According to r2SCAN meta-GGA, WTi2Ge2Si4 in C2/m (on the lattice of WMo2Ge2Si4) has an average nearest-neighbor distance of 2.605 angstrom and a mean Ti-site bond distance (CN = 10) of 2.658 angstrom.
According to HSE06 hybrid DFT, GeCu₂O₄ in C2/c has a cell parameter a of 5.567 angstrom, a c lattice constant of 9.880 angstrom, a calculated density of 5.722 g/cm3, an average nearest-neighbor distance of 1.816 angstrom, a shortest Cu nearest-neighbour distance of 1.942 angstrom and a distance from Cu to its farthest first-shell neighbor of 1.942 angstrom.
According to r2SCAN meta-GGA, BeGa₂SiN₄ in I4̄2m has a harmonic mean of the directional hole effective masses of 0.560 m_e, a shear modulus (VRH average) of 139.1 GPa, an E_VRH of 342.7 GPa, an elastic stiffness c11 of 326.2 GPa and an elastic stiffness c12 of 145.6 GPa.
According to r2SCAN meta-GGA, PdAuAg₂Sn₆ in P2 (uniaxial [100] strain of -0.8%) has a computed electronic band gap of 0.00 eV.
According to DFT (PBEsol), Ga₃AlBP₅ in R3m has an electron effective mass m* of 0.23 m_e.
According to DFT (PBEsol), MgTe in F-43m (+1% biaxial strain in the (110) plane) (remark: without LO-TO splitting) has a highest phonon wavenumber at q = 0 (without LO–TO splitting) of 236 cm^-1. When unstrained MgTe (phase not stated) is measured, the zone-centre TO phonon is 235 cm⁻¹ (300 K, Raman spectroscopy).
At the rSCAN level, SrFeAlSe₄ in P4/nbm (1 GPa) shows a net magnetization of 0.71 μ_B/atom.
At the r²SCAN+rVV10 level, MoTiSnS₆ in P3m1 shows an average volume per atom of 20.0 Å3/atom.
At the HSE06 hybrid DFT level, ordered Sn₀.₅Ge₀.₅AlP₂ in Amm2 (Amm2-type order, 100% pairs of dissimilar atoms) shows a computed electronic band gap of 0.00 eV.
According to r2SCAN meta-GGA, ordered Cd₀.₅Hg₀.₅S in Pna2₁ (biaxially strained by -1.5% in the (001) plane) has an average volume per atom of 25.3 Å3/atom.
At the EAM (force field) level, Ni₂AgAl₅ in Imm2 (remark: doubtful: it relaxed to a cell whose proportions differ from the given one's by over 8%) shows a frequency of the lowest Γ-point optical mode (negative values denote imaginary frequencies) of 98.72 cm^-1.
At the DFT (PBEsol) level, Sc₂SiSe in Cmcm shows a ΔH_f of -1.32 eV/atom.
At the TM level, Pb₆Si₃C in I4̄m2 (remark: doubtful) shows a DOS near E_F (about ±0.2 eV) of 0.438 states/eV per atom.
According to r2SCAN meta-GGA, TlInF6 in R-3 (on the lattice of BiInF6) has an average nearest-neighbor distance of 2.104 angstrom and a mean Tl-site bond distance (CN = 6) of 2.181 angstrom.
According to MACE-MPA-0 (machine-learned potential), ordered TaGa₀.₇₅Al₀.₂₅ in Pmm2 (uniaxial [001] strain of +1%) has an average volume per atom of 16.4 Å3/atom.
At the HSE12s level, Mo₈Cr in I4/mmm (biaxially strained by -2% in the (001) plane) shows a DOS near E_F (about ±0.2 eV) of 0.439 states/eV per atom.
At the DFT (PBEsol) level, MnPt₂Al in Cmmm (biaxially strained by +1% in the (010) plane) (remark: not the ground state) shows a distance from Pt to its farthest first-shell neighbor of 2.871 angstrom and a strain along the (010) plane normal of -1.140 %.
According to optB88-vdW, B2 ZnY in Pm-3m has an elastic stiffness c44 of 41.41 GPa, a Voigt-Reuss-Hill Poisson ratio ν_VRH of 0.279, an aggregate compressional wave velocity V_P of 4.330 km s⁻¹, a transverse sound velocity v_t of the polycrystalline aggregate of 2.399 km s⁻¹ and an elastic Debye temperature θ_D of 280.7 K. In experiments on it, the C44 is 47.3 GPa (single crystal, single-crystal measurement) and the Debye temperature is 306.8 K (single crystal, from elastic constants, single-crystal elastic constants).
According to SevenNet-l3i5 (machine-learned potential), Cs₃NbO₄ in I4̄2m has a frequency of the lowest Γ-point optical mode (negative values denote imaginary frequencies) of 15.29 cm^-1.
At the HSE06 hybrid DFT level, Na₂CrO₄ in R3̄ (biaxially strained by -0.5% in the (0001) plane) shows a computed E_g^dir of 4.410 eV.
According to r²SCAN-L, BaGaO₃ in Pm3̄m has a DOS near E_F (about ±0.2 eV) of 1.154 states/eV per atom.
According to DFT (PBEsol), Pd₃Au₈ in C2/m has a DOS near E_F (about ±0.4 eV) of 0.316 states/eV per atom.
According to DFT-LDA, LaAgOSe in P4/nmm has a ΔH_f of -2.13 eV/atom.
At the DFT (PBEsol) level, ordered In₀.₇₅Ga₀.₂₅As₀.₅Sb₀.₅ in Fmm2 (biaxially strained by -0.75% in the (001) plane) shows a distance from In to its farthest first-shell neighbor of 2.778 angstrom and a strain along the (001) plane normal of 0.796 %.